Simulation summary

WP2 (C2/m), -3% biaxial strain in the (100) plane by DFT (PBEsol) => volume 13.8 Å³ per atom [experimental value: unstrained WP2 (C2/m): volume 14.60 Å³/atom (diffraction)]
LiSSbSe (#6) by PET-OMAD-S (machine-learned potential) => bulk modulus 40 GPa
Al3O7Ta (#20) by DFT (r2SCAN) (remark: doubtful) => hole mass (harmonic mean over directions) 1.999 m_e
Nb4N5 (I4/m) by PBEsol+DMFT => largest lasting moment of a d shell in the paramagnet 0.043 μB, largest instantaneous moment of a d shell 1.551 μB, mass enhancement of the quasiparticles 1.069
LiHfRhGe (F-43m) by WC (remark: without LO-TO splitting) => top optical phonon 411 cm⁻¹
Ag2CaSiTe4 (#121) by DFT (PBEsol) (remark: doubtful) => mean electronic relative permittivity 8.839, long-wavelength refractive index (mean over directions) 2.973
9R-zinc sulfide by r2SCAN+D4 => static permittivity 8.3 [experimental value: ZnS (F-43m): static permittivity 8.9 (300 K, oscillator fit to infrared reflectivity)]
NiO6SrTe (#149), +3.6% biaxial strain in the (0001) plane by hybrid DFT (HSE06) => calculated smallest direct gap 3.008 eV
Ca3PdAs4 (Immm), on the lattice of Sr3PdAs4 by DFT (PBEsol) (remark: without LO-TO splitting) => top optical phonon 224 cm⁻¹
SeTeZr2 (#74) by HSE06+D3(BJ) => volume 21.2 Å³ per atom
Sc3TiBi2P2 (P3m1) by DFT (PBEsol) => lowest optical phonon at the zone centre (negative if imaginary) 52.55 cm⁻¹
Al4As2NSb (#82) by DFT (r2SCAN) => lattice constant a 5.482 Å, lattice constant c 10.75 Å, density 4.045 g/cm³, mean distance to the nearest neighbour 2.172 Å